Zr₃Si in P4₂/n by r2SCAN → atomic volume 20.7 A^3/atom
Cu in Fm-3m, P = 7.5 GPa by GFN1-xTB (tight binding) → atomic volume 12.9 A^3/atom; vs measured: Cu (Fm-3m) at ambient pressure: volume 11.81 Å³/atom (diffraction)